hexagonal Ag2Cu3Sr (space group No. 191) was studied in OFR2 (remark: doubtful), where its electronic DOS in a window of about ±0.2 eV centered on the Fermi energy equals 0.441 states/eV per atom.
Within PBEsol, monoclinic ordered Cd0.5Hg0.25Zn0.25Te0.25Se0.5S0.25 (space group No. 6) is found to have a bulk elastic modulus of 53 GPa.
Within HSE06, orthorhombic KLaO6Sn2 (space group No. 44) is found to have a calculated minimum direct energy gap of 3.533 eV.
Within PBEsol, rutile O2V ((110) biaxial strain, ε = +1.5%) is found to have a volume per atom of 10 Å³ per atom. In experiments on unstrained O2V (P42/mnm), the volume is 9.77 Å³/atom (diffraction).
Within PET-OMat-S (machine-learned potential), tetragonal BiMg4P2Rb (space group No. 123) (remark: without LO-TO splitting) is found to have an ω_max(Γ) of 311 cm^-1.
Within r2SCAN, tetragonal CaCo2Si2 (space group No. 139) ((001) biaxial strain, ε = -1.2%) (remark: without LO-TO splitting) is found to have an ω_max(Γ) of 415 cm^-1.
bronze-phase O2Ti (+0.5% uniaxial strain parallel to [001]) was studied in r²SCAN+D3(BJ)-ATM, where its mean clamped-ion dielectric constant equals 5.527 and its direction-averaged n(0) equals 2.351. In experiments on unstrained O2Ti (phase not stated), the refractive index is 2.7 (at 632 nm, 298 K). In experiments on unstrained O2Ti (rutile, P42/mnm), the electronic permittivity is 7.
Within MS-B86bl, rhombohedral BCl2KMgO3Zn (space group No. 146) is found to have a volume per atom of 22 Å³ per atom.
Within r2SCAN, VRh3 (space group Pm-3m) is found to have an electronic DOS in a window of about ±0.4 eV centered on the Fermi energy of 0.672 states/eV per atom and an ω_max(Γ) of the simulation cell of 286.7 cm^-1.
Within WC, B2NP (space group P3m1) (+3% biaxial strain in the (11-20) plane, other dimensions held) is found to have a calculated minimum direct energy gap of 0.417 eV.
Within BEEF-vdW, tetragonal PdRh2Zn3 (space group No. 123) (P = 4 GPa) is found to have an electronic DOS in a window of about ±0.2 eV centered on the Fermi energy of 0.419 states/eV per atom.
tetragonal BeGe2MgSb4 (space group No. 82) was studied in r2SCAN, where its mass density equals 4.872 g/cm^3, its mean nearest-neighbor separation equals 2.567 Å, its lattice parameter a equals 6.102 Å, its cell parameter along the c axis equals 12.19 Å and its mean bond length between the Sb site and its 4 nearest neighbours equals 2.644 Å.
Within SCAN, trigonal InN3ScY (space group No. 156) ((0001) in-plane biaxial strain of -3%, no out-of-plane cell relaxation) is found to have a calculated minimum direct energy gap of 2.212 eV.
Within r2SCAN, monoclinic Ga3SiY4 (space group No. 8) is found to have a volume per atom of 23 Å³ per atom.
Within BEEF-vdW, hexagonal Fe3GaSi2 (space group No. 191) is found to have a volume per atom of 14 Å³ per atom.
Within MACE-MPA-0 (machine-learned potential), monoclinic ordered Ta0.5Nb0.5PtPd4 (space group No. 12) is found to have a bulk elastic modulus of 194 GPa.
rhombohedral ordered AlAs0.2Sb0.8 (space group No. 160) ([0001], [11-20] shear strain component = +2.25%) was studied in HSE06, where its calculated minimum direct energy gap equals 1.089 eV, its elastic strain energy equals 1.353 meV/atom and its tangential stress equals 0.687 GPa.
Within r2SCAN, AlGa3S6 (space group P1) (remark: without LO-TO splitting) is found to have an ω_max(Γ) of 496 cm^-1.
Within TM, orthorhombic AgAlZr2 (space group No. 25) (constrained to the Zr2AgIn lattice) is found to have an electronic DOS in a window of about ±0.2 eV centered on the Fermi energy of 0.753 states/eV per atom and an average vF of 3.003 10⁵ m/s.
Within LDA, cubic Ru2VZn (space group No. 225) (P = 10 GPa) (remark: without LO-TO splitting) is found to have an ω_max(Γ) of 259 cm^-1.
Within PBEsol, tetragonal Ba4Ge3O10 (space group No. 139) is found to have a softest optical mode frequency at q = 0 (negative if unstable) of 64.68 cm^-1.
YLiO2 (space group P63/mmc) was studied in r2SCAN, where its mean clamped-ion dielectric constant equals 3.194, its direction-averaged n(0) equals 1.787 and its linear birefringence (e-ray index minus o-ray index) equals -0.218.
Within PBEsol, monoclinic GeO8Sb2Sr (space group No. 12) is found to have a Hill shear modulus of 30.88 GPa, a Young's modulus E in the Hill approximation of 77.11 GPa, an isotropic Poisson ratio (VRH) of 0.248, a vL (polycrystal) of 4.224 km s⁻¹ and a speed of sound (shear waves, polycrystal) of 2.444 km s⁻¹.
tetragonal GaKS2 (space group No. 140) was studied in PET-MAD-S 1.6 (machine-learned potential) (remark: without LO-TO splitting), where its ω_max(Γ) equals 381 cm^-1.
güggenite (Cu2MgO3) was studied in MACE-MPA-0 (machine-learned potential), where its ΔEf equals -1.4 eV per atom.
Within PBEsol, cubic TaW3 (space group No. 223) is found to have a ΔEf of 0.1 eV per atom.
trigonal CrLi2O2 (space group No. 164) was studied in PBEsol+DMFT (remark: not the ground state), where its max. long-lived d moment (PM state) equals 2.926 μ_B and its max. d-shell μ_inst equals 3.065 μ_B.
orthorhombic F3OW (space group No. 63) ((100) biaxial strain, ε = +2.4%) was studied in MGGAC, where its calculated VBM–CBM gap equals 0.0 eV.
Ca2SnO4 (space group Pbam) was studied in r2SCAN, where its lattice parameter a equals 5.745 Å, its unit cell dimension b equals 9.713 Å, its cell parameter along the c axis equals 3.266 Å, its mass density equals 4.790 g/cm^3 and its mean nearest-neighbor separation equals 2.154 Å. Measurements on it find a = 5.75, b = 9.699, c = 3.266 Å (orthorhombic Pb2PtO4-type, powder XRD, on the paper's own axes).
tetragonal ordered Ru3ZnSi1.5Ge0.5 (space group No. 107) was studied in PBEsol, where its volume per atom equals 13 Å³ per atom.
rhombohedral F6FeSc (space group No. 148) (constrained to the FeAuF6 lattice) was studied in r²SCANh, where its maximum site-projected spin moment equals 4.266 μ_B.
rhombohedral BaTiO3 (space group R3m) (-2.4% uniaxial strain along [1-100]) was studied in PET-OMat-S+D3(BJ) (machine-learned potential), where its elastic strain energy equals 4.704 meV/atom and its axial stress under uniaxial loading (tensile positive) equals -5.330 GPa.